First-principles data

According to PBEsol, HfZr$_2$Ag (space group P4/mmm, #123) has an elastic constant C33 of 148.9 GPa, an elastic constant C44 of 74.70 GPa, a Poisson's ratio (Hill average) of 0.312, a longitudinal speed of sound in a polycrystal of 4.333 km/s, a transverse speed of sound in a polycrystal of 2.267 km/s and an elastic Debye temperature of 275.2 K.
According to PBEsol, CaNbSn (space group I4/mmm, #139) has an elastic constant C33 of 105.7 GPa, an elastic constant C44 of 44.02 GPa and a Poisson's ratio (Hill average) of 0.344.
At the PBEsol level, BaMgPt$_2$Al (space group I$\bar{4}$m2, #119) shows an elastic constant C33 of 123.8 GPa, an elastic constant C44 of 31.40 GPa, a Poisson's ratio (Hill average) of 0.355, a longitudinal speed of sound in a polycrystal of 3.622 km/s, a transverse speed of sound in a polycrystal of 1.717 km/s and an elastic Debye temperature of 207.8 K.
According to PBEsol, HfZrN2O (space group I4mm) has an elastic constant C33 of 273.1 GPa, an elastic constant C44 of 19.29 GPa, a Poisson's ratio (Hill average) of 0.383, a longitudinal speed of sound in a polycrystal of 5.984 km/s, a transverse speed of sound in a polycrystal of 2.607 km/s and an elastic Debye temperature of 338.8 K.
According to HSE06, WC-type VN (space group P$\bar{6}$m2, #187) has an elastic constant C33 of 1055 GPa, an elastic constant C44 of 317.1 GPa, a Poisson's ratio (Hill average) of 0.190, a longitudinal speed of sound in a polycrystal of 10.99 km/s, a transverse speed of sound in a polycrystal of 6.800 km/s and an elastic Debye temperature of 1104 K. When VN (Fm-3m) is measured, the Poisson's ratio is 0.256 (film, VRH average of measured elastic constants). When VN (NaCl type, Fm-3m) is measured, the Debye temperature is 527 K (298 K, diffraction, X-ray Debye-Waller factors).
At the PBEsol level, Ag$_3$Cu$_2$Al$_3$ (space group R3m, #160) shows an elastic constant C33 of 163.9 GPa, an elastic constant C44 of 39.96 GPa, a Poisson's ratio (Hill average) of 0.337, a longitudinal speed of sound in a polycrystal of 4.788 km/s, a transverse speed of sound in a polycrystal of 2.373 km/s and an elastic Debye temperature of 320.7 K.
According to PBEsol, Au$_2$SnSb$_2$ (space group R$\bar{3}$m, #166) has an elastic constant C33 of 96.02 GPa, an elastic constant C44 of 43.92 GPa, a Poisson's ratio (Hill average) of 0.394, a longitudinal speed of sound in a polycrystal of 3.226 km/s, a transverse speed of sound in a polycrystal of 1.350 km/s and an elastic Debye temperature of 158.7 K.
At the r²SCAN level, W$_5$MoAl$_2$ (space group P$\bar{4}$m2, #115) shows an elastic constant C33 of 512.9 GPa, an elastic constant C44 of 126.0 GPa, a Poisson's ratio (Hill average) of 0.260, a longitudinal speed of sound in a polycrystal of 5.649 km/s, a transverse speed of sound in a polycrystal of 3.219 km/s and an elastic Debye temperature of 428.8 K.
According to PBEsol, Ru$_6$NiCu$_2$Al$_5$ (space group P4mm, #99) has an elastic constant C33 of 309.7 GPa, an elastic constant C44 of 143.8 GPa and a Poisson's ratio (Hill average) of 0.293.
At the PBEsol level, SrLa$_2$Cu$_6$ (space group P6/mmm, #191) shows an elastic constant C33 of 71.48 GPa, an elastic constant C44 of 23.07 GPa, a Poisson's ratio (Hill average) of 0.367, a longitudinal speed of sound in a polycrystal of 3.704 km/s, a transverse speed of sound in a polycrystal of 1.698 km/s and an elastic Debye temperature of 209.2 K.
At the PBEsol level, PtNi2Cu3Al6 (space group I4mm) shows an elastic constant C33 of 190.1 GPa, an elastic constant C44 of 105.5 GPa and a Poisson's ratio (Hill average) of 0.327.
According to PBEsol, Hf$_4$CuZn (space group P4/mmm, #123) has an elastic constant C33 of 155.5 GPa, an elastic constant C44 of 76.60 GPa, a Poisson's ratio (Hill average) of 0.310, a longitudinal speed of sound in a polycrystal of 3.952 km/s, a transverse speed of sound in a polycrystal of 2.074 km/s and an elastic Debye temperature of 261.1 K.
At the PBEsol level, Cs$_3$ClBr$_2$ (space group P$\bar{3}$m1, #164) shows an elastic constant C33 of 17.56 GPa, an elastic constant C44 of 10.00 GPa, a Poisson's ratio (Hill average) of 0.304, a longitudinal speed of sound in a polycrystal of 2.395 km/s, a transverse speed of sound in a polycrystal of 1.271 km/s and an elastic Debye temperature of 119.3 K.
According to PBEsol, Mg$_2$B (space group P$\bar{3}$m1, #164) has an elastic constant C33 of 102.3 GPa, an elastic constant C44 of 22.31 GPa, a Poisson's ratio (Hill average) of 0.234, a longitudinal speed of sound in a polycrystal of 7.691 km/s, a transverse speed of sound in a polycrystal of 4.535 km/s and an elastic Debye temperature of 597.0 K.
At the PBEsol level, MgZn$_3$C$_4$N$_8$ (space group R$\bar{3}$m, #166) shows an elastic constant C33 of 404.0 GPa, an elastic constant C44 of 8.31 GPa, a highest zone-centre vibration of the computed cell of 2069 cm⁻¹, an energy of mixing from MgCN2 and ZnCN2 in the R-3m structure of 1.126 meV/atom and a Poisson's ratio (Hill average) of 0.380.
According to PBEsol, C<sub>2</sub>InSiTi<sub>4</sub> (space group P-6m2) has an elastic constant C33 of 295.8 GPa, an elastic constant C44 of 117.6 GPa, a Poisson's ratio (Hill average) of 0.205, a longitudinal speed of sound in a polycrystal of 7.519 km/s, a transverse speed of sound in a polycrystal of 4.582 km/s and an elastic Debye temperature of 631.0 K.